First-principles data

compound  space group  system  method  remark  result  measured
strontium yttrium selenide (SrY₄Se₅)  R-3m  sheared by +2.25% between the [0001] and [1-100] axes  r²SCAN  -  nearest-neighbor distance averaged over all atoms 2.872 Å; minimum distance from Sr to its nearest neighbors 3.021 Å; maximum distance from Sr to its first-shell neighbors 3.082 Å  -
Zr3TiSe8  Immm  -  GFN1-xTB (tight binding)  -  calculated Eg 0.00 eV  -
Pd₂SeS₃  P2₁  -  LDA  -  electronic DOS in a window of about ±0.4 eV centered on the Fermi energy 0.179 states/eV per atom  -
ZnSbAs  P3m1  -4.5% isotropic strain within the (0001) plane  LDA  -  electronic DOS in a window of about ±0.2 eV centered on the Fermi energy 0.385 states/eV per atom; average Fermi velocity 9.816 10⁵ m/s; E_strained − E_unstrained 28.28 meV/atom; average in-plane stress (σxx + σyy)/2 (tensile > 0) -4.770 GPa  -
Hf2RhHg3  P4mm  -  optB86b-vdW  -  electronic DOS in a window of about ±0.2 eV centered on the Fermi energy 0.562 states/eV per atom  -
In5GaP6  P3m1  -  LDA  doubtful: it includes the strain energy of another functional's geometry  formation enthalpy -0.23 eV per atom  -
Ga₃InAsP₃  Amm2  -  PET-OMat-S (machine-learned potential)  -  atomic volume 23.0 Å^3/atom  -
silver copper sulfide (Ag₃CuS₂)  I4₁/a  +1.6% isotropic strain within the (001) plane  r²SCAN+D4  -  optical absorption threshold at 10 per micron 2.111 eV; 589 nm reflectivity 33.90 %; 589 nm refractive index 3.727; 193 nm refractive index 1.687; extinction coefficient at 193 nm 1.685  -
La2CrIr3P4  P-4m2  -  r²SCAN  -  lattice constant a 4.215 Å; lattice parameter c 9.708 Å; crystal density 9.918 g/cm³; nearest-neighbor distance averaged over all atoms 2.564 Å  -
Ga₂Al₂BP₅  R3m  R3m ordering, 0% unlike pairs  PET-OMAD-S (machine-learned potential)  -  atomic volume 18.5 Å^3/atom  -
Co8Fe4SnSi3  Pm-3m  -  PBEsol  -  electronic DOS in a window of about ±0.4 eV centered on the Fermi energy 1.091 states/eV per atom; spin polarization near the Fermi level -64.36 %; maximum site-projected spin moment 2.700 Bohr magnetons  -
titanium niobium silicide (TiNb₂Si₂)  P4/mbm  -  PBEsol  -  atomic volume 15.3 Å^3/atom  -
magnesium aluminum silicide (Mg₂AlSi₂)  Immm  uniaxial [010] strain of +1.6%, laterally clamped  N12-SX  -  calculated Eg 0.00 eV  -
germanium dioxide  Ama2  -  HSE06  -  calculated smallest valence-to-conduction band gap at the same k-point 5.776 eV; median of the energy distribution of optical transitions 12.56 eV  GeO2 (rutile, P42/mnm): band gap 4.6 eV (single crystal, spectroscopic ellipsometry)
C₂₆H₁₈N₄Ni  Cmc2₁  at 1.5 GPa  r²SCAN+rVV10  -  lattice constant a 20.09 Å; b-axis length 12.52 Å; lattice parameter c 6.516 Å; crystal density 1.804 g/cm³; nearest-neighbor distance averaged over all atoms 1.169 Å; minimum distance from C to its nearest neighbors 1.080 Å  C26H18N4Ni (Cmc21): a = 20.428, b = 12.905, c = 6.973 Å (150 K, diffraction, on the paper's own axes)
Au₃AsSeS₂  Cm  -  rev-vdW-DF2  -  formation enthalpy 0.01 eV per atom  -
arsenic trisulfide  Pnma  at the lattice parameters of Sb₂S₃  r²SCAN+D3(BJ)  -  nearest-neighbor distance averaged over all atoms 2.287 Å; average distance from the As site to the atoms in its nearest-neighbour shell 2.491 Å  -
manganese silver indium telluride (MnAgIn₂Te₄)  I-42m  -  HSE06  -  net magnetization 0.57 μ_B/atom  -
Bi₂TeO₆  Aea2  -1.5% isotropic strain within the (001) plane  SevenNet-l3i5 (machine-learned potential)  -  E_strained − E_unstrained 4.210 meV/atom; average in-plane stress (σxx + σyy)/2 (tensile > 0) -3.222 GPa  -
bismuth indium sulfide (BiInS₃)  R3m  at the lattice parameters of BiInSe₃  rVV10  -  conduction-band effective mass 0.30 m_0  -
Al₃InSb₃As  P3m1  -  HSE06  -  calculated Eg 0.38 eV  -
NbRuCoGa intermetallic  F-43m  at the lattice parameters of NbRuCoAl  PET-OMat-S (machine-learned potential)  -  bulk elastic modulus 202 GPa  -
Ni₂CuIn₄ intermetallic  R-3m  at the lattice parameters of Ni₂CuSn₄  MACE-MPA-0 (machine-learned potential)  -  bulk elastic modulus 72 GPa  -
Ti3Ru2Cu  P4/mmm  -  MVS  -  electronic DOS in a window of about ±0.4 eV centered on the Fermi energy 0.652 states/eV per atom  -
titanium oxide (Ti₄O₅)  I4/m  uniaxial strain ε = +3% along [001]  MN12-L  -  electronic DOS in a window of about ±0.2 eV centered on the Fermi energy 0.370 states/eV per atom  -
chromium copper zinc nitride (CrCu₂ZnN)  P4/mmm  -  SevenNet-0 (machine-learned potential)  -  lowest zone-center optical phonon frequency (negative if imaginary) 66.14 cm-1  -
Mg₄Pd₃Zn intermetallic  R-3m  -  optB88-vdW  -  formation enthalpy -0.64 eV per atom  -
C₆H₅N₃OS  P2₁  at 4 GPa  rVV10  -  atomic volume 8.9 Å^3/atom  C6H5N3OS (P21) at ambient pressure: volume 10.86 Å³/atom (diffraction)
YRu intermetallic  Pm-3m  uniaxial strain ε = -2.25% along [111]  SCAN  -  calculated Eg 0.00 eV  -
CdCaOS  P6₃mc  -  PBEsol  -  atomic volume 19.2 Å^3/atom  -
Ni₃AlZn₂Ga intermetallic  C2/m  -  PBEsol  -  calculated Eg 0.00 eV  -
Pd₃Sn₄ intermetallic  C2/m  -  r²SCAN  -  atomic volume 20.7 Å^3/atom  -